First-principles data

ordered Zr0.8Hf0.2O2 (space group R-3m, #166), +2% biaxial strain in the (0001) plane by PBEsol -> cell parameter a 3.649 Å, c lattice constant 42.80 Å, D_calc 7.099 g/cm^3, average nearest-neighbor distance 2.160 Å, shortest Hf–X distance (X in the first shell) 2.147 Å, longest Hf bond length in the first coordination shell 2.214 Å
Ge1 Te1 (space group Fm-3m, #225), on the lattice of MnTe by r2SCAN -> bulk elastic modulus 64 GPa; vs experiment: unstrained Ge1 Te1 (R3m): bulk modulus = 35 GPa (synchrotron powder XRD in a diamond anvil cell)
In2GaPSb2 (space group P3m1), on the lattice of In2GaAsSb2 by PBE -> elastic stiffness constant C44 21.79 GPa, Poisson's ratio (Voigt–Reuss–Hill average) 0.240, longitudinal sound velocity v_l (polycrystalline) 3.716 km/s, aggregate shear-wave velocity V_S 2.174 km/s, Debye temperature (elastic) 225.9 K
Al1 B7 N8 (space group Cm, #8) by PET-OMAD-S+D3(BJ) (machine-learned potential) -> average volume per atom 9.3 Å³/atom
Cu2 Ga1 (space group I4/mmm, #139) by PET-MAD-S 1.6 (machine-learned potential) -> softest optical mode frequency at q = 0 (negative if unstable) 167.3 cm^-1
RuNi3Ge2Si2 (space group Pm), -3% biaxial strain in the (001) plane by PBEsol -> average volume per atom 12.5 Å³/atom
ordered Hf0.5Zr0.5O2 (space group Pc, #7), -2.4% biaxial strain in the (001) plane by PBE -> average volume per atom 11.1 Å³/atom
IrCu2Al3 (space group Fmm2) by SevenNet-l3i5 (machine-learned potential) (remark: doubtful: it relaxed to a cell whose proportions differ from the given one's by over 8%) -> softest optical mode frequency at q = 0 (negative if unstable) -95.97 cm^-1
B2 MnNi (space group Pm-3m) by PBEsol -> D_calc 7.945 g/cm^3, average nearest-neighbor distance 2.489 Å, cell parameter a 2.874 Å, ⟨d⟩ from the Ni site to its 8 NNs 2.489 Å; vs experiment: a = 2.98 Å (diffraction)
Co1 I4 K2 (space group P2_1/m, #11), +1.6% biaxial strain in the (001) plane, other dimensions held by SevenNet-l3i5 (machine-learned potential) -> elastic strain energy 1.138 meV/atom, mean in-plane stress σ_∥ (positive = tensile) 0.256 GPa
P1 Ti1 (space group Fm-3m, #225), started as C2/m by AM05 -> computed VBM–CBM gap 0.00 eV
F7 Fe3 Li1 (space group C2/c, #15) by r2SCAN -> net magnetic moment μ 0.00 μ_B/atom
RuCuAl (space group I4mm) by PET-OMat-S (machine-learned potential) -> bulk elastic modulus 162 GPa
fluorite CaF2, +0.5% biaxial strain in the (001) plane by PET-MAD-S 1.6+D3(BJ) (machine-learned potential) -> elastic strain energy 0.300 meV/atom, mean in-plane stress σ_∥ (positive = tensile) 0.750 GPa
ordered Zr0.25Ti0.75O2 (space group Cm, #8), at 20 GPa by rigid-ion Morse (force field) (remark: doubtful) -> average volume per atom 10.8 Å³/atom
ordered HfS0.5Se1.5 (space group P3m1, #156) by B3LYP -> computed VBM–CBM gap 1.57 eV; vs experiment: HfS0.5Se1.5 (alloy, P-3m1): band gap = 1.35 eV (300 K, optical absorption edge)
Co1 La2 Mn1 Pb2 (space group P-4m2, #115) by r2SCAN (remark: doubtful) -> average volume per atom 26.7 Å³/atom
B19 TiPd (space group Pmma), +3% uniaxial strain along [010] by r2SCAN (remark: without LO-TO splitting) -> highest phonon wavenumber at q = 0 (without LO–TO splitting) 235 cm^-1
PtSi (space group Pm-3m) by PBEsol -> formation energy -0.29 eV atom⁻¹; vs experiment: PtSi (Pnma): formation enthalpy = -120 kJ/mol (298.15 K)
ordered GaSn0.75Ge0.25 (space group I-42m, #121) by PBEsol -> average volume per atom 21.5 Å³/atom
ordered In0.5Ga0.5Sb (space group P3m1, #156) by LAK -> formation energy -0.28 eV atom⁻¹
O6 Pb2 Ti1 Zr1 (space group Fm-3m, #225) by PBE0 (remark: doubtful: the step to a band edge, which was taken from another method's bands, may not hold here) -> computed VBM–CBM gap 4.52 eV
B2 MgLu by r2SCAN -> average volume per atom 25.7 Å³/atom; vs experiment: volume = 25.89 Å³/atom (diffraction)
Ba2 Hf4 O12 Pb1 Sr1 (space group I4/mmm, #139), -2.4% uniaxial strain along [100], other dimensions held by PBE -> elastic strain energy 7.961 meV/atom, uniaxial stress (+ tensile, − compressive) -7.279 GPa